Calculated properties

Q: What does vdW-DF2 give for orthorhombic ordered Zn0.4Cd0.6S0.6Se0.4 in Imm2?
A: The theoretical E_gap is 0.9 eV.

Q: What does LDA give for monoclinic ordered Pb3Cd2Se2Te0.5S2.5 in Pm (under uniaxial strain of -3% in the [100] direction)?
A: The theoretical E_gap is 0.2 eV.

Q: What does HSE06+D3(BJ) give for cubic elemental phosphorus in Pa-3 (at 6 gigapascals)?
A: The theoretical E_gap is 0.0 eV.
In the lab, P (bulk phosphorene (black phosphorus)) at ambient pressure shows a band gap of 0.3 eV (298 K, bulk).

Task: estimate the r2SCAN result for orthorhombic TiZr2Ru4Ge2Si2 in Immm.
Answer: theoretical E_gap 0.0 eV

Task: estimate the r2SCAN result for hexagonal Zr3Nb3Ge2Si in P-62m.
Answer: theoretical E_gap 0.0 eV

Q: What does revPBE0 give for cubic magnesium telluride in F-43m (under uniaxial strain of -4.5% in the [111] direction)?
A: The theoretical E_gap is 3.8 eV.
Experimentally, unstrained MgTe (F-43m) has a band gap of 3.6 eV.

Task: estimate the HSE06+D3(BJ) result for triclinic tungsten sulfide tetrabromide in P-1 (fixed WSCl4 cell).
Answer: theoretical E_gap 1.8 eV

Task: estimate the PBE0 result for hexagonal K4Na2SbBi in P-6m2.
Answer: theoretical E_gap 1.2 eV

Q: What does HSE06 give for monoclinic Ta2Nb2Cr6CoNi in P2/m?
A: The theoretical E_gap is 0.0 eV.

Q: What does r2SCAN give for tetragonal MgLa2CoAg in P4/mmm?
A: The theoretical E_gap is 0.0 eV.

Q: What does r2SCAN give for monoclinic AgCuAl4 in C2/m?
A: The theoretical E_gap is 0.0 eV.

Task: estimate the PBEsol result for cubic triiron silicide in Fm-3m (under uniaxial strain of -1.5% in the [111] direction).
Answer: theoretical E_gap 0.0 eV
In experiments on unstrained Fe3Si (Fm-3m), the band gap is 0 eV (metallic, no gap).

Task: estimate the r²SCAN50 result for monoclinic Sc2YAlN4 in Cm.
Answer: theoretical E_gap 4.1 eV

Q: What does r²SCAN50 give for orthorhombic GaSeCl in Pmmn?
A: The theoretical E_gap is 3.6 eV.

Task: estimate the GW (G0W0 from r²SCAN) result for ZnMgSe2 in Cm (Cm order).
Answer: theoretical E_gap 3.3 eV

Task: estimate the PBEsol result for tetragonal Au5Ga3 in P4/mmm (fixed Au5Al3 cell).
Answer: theoretical E_gap 0.0 eV

Task: estimate the PBEsol result for orthorhombic CsPrCdSe3 in Cmcm.
Answer: theoretical E_gap 0.0 eV

Q: What does r2SCAN give for SiSn in Pnnm?
A: The theoretical E_gap is 0.7 eV.

Task: estimate the PBEsol result for rhombohedral La4ZnAg2Ga in R-3m (50% unlike-species pairs, R-3m ordering).
Answer: theoretical E_gap 0.0 eV

Q: What does HSE06 give for rhombohedral Ca4N2HBr in R-3m?
A: The theoretical E_gap is 3.2 eV.

Q: What does DD-PBE0 give for hexagonal elemental nitrogen in P63/mmc?
A: The theoretical E_gap is 14.5 eV.
Experiment gives N2 (Pa-3) an optical gap of 8.5 eV (film, 6 K, VUV absorption).

Q: What does r²SCAN50 give for TiS3 in P21/m?
A: The theoretical E_gap is 3.5 eV.
Experimentally, it has a band gap of 1.0 eV.

Q: What does HSE06 give for rhombohedral La2GaNiO6 in R-3?
A: The theoretical E_gap is 0.0 eV.

Task: estimate the LDA result for Sn5Ge3O8 in P4mm (+1.5% biaxial strain in the (001) plane).
Answer: theoretical E_gap 0.4 eV

Task: estimate the r2SCAN result for PdNiGe2 in P21/m (-1.2% uniaxial strain along [001]).
Answer: theoretical E_gap 0.0 eV

Q: What does TASK give for tetragonal SnCl2F in I4/mmm?
A: The theoretical E_gap is 2.3 eV.

Q: What does GLLB-SC give for wurtzite CdTe in P63mc (-0.8% biaxial strain in the (10-10) plane)?
A: The theoretical E_gap is 1.4 eV.
Measurements on CdTe (P63mc) find a band gap of 1.47 eV (film, UV-Vis absorption).

Q: What does HSE06 give for KNaCdSnS4 in I-4 (+0.75% shear strain between [100] and [001])?
A: The theoretical E_gap is 3.1 eV.

Q: What does HSE06 give for DyIrAl2 in Cmcm (on the lattice of DyNiAl2)?
A: The theoretical E_gap is 0.0 eV.

Q: What does r²SCAN+rVV10 give for monoclinic ordered Hf2NiAs0.75P0.25 in Cm?
A: The theoretical E_gap is 0.0 eV.

Q: What does HSE06 give for tetragonal Mn2Fe5Co in P4mm?
A: The theoretical E_gap is 0.0 eV.

Q: What does HSE06+D3(BJ) give for hexagonal tantalum(IV) telluride in P-6m2?
A: The theoretical E_gap is 0.0 eV.
In the lab, TaTe2 (C2/m) shows a band gap of 0 eV (metallic, no gap).